Computed values

GGA-PBEsol gives CaAl4As4Se (space group R3m) a volume of 24.6 Å³/atom.
Experiment gives unstrained ZnSnAs2 (I-42d) a volume of 25.04 Å³/atom (diffraction). LDA predicts that chalcopyrite ZnSnAs2 (-1% biaxial strain in the (001) plane) has a volume of 24.0 Å³/atom.
Experimentally, unstrained Pd (Fm-3m) has a volume of 14.71 Å³/atom (diffraction). TPSS predicts that Pd (space group Fm-3m) (+0.75% biaxial strain in the (111) plane) has a volume of 15.0 Å³/atom.
HSE03 predicts that tetragonal Mn2C (space group I4/mcm) (remark: doubtful: it relaxed to a cell whose proportions differ from the given one's by over 8%) has a volume of 11.0 Å³/atom.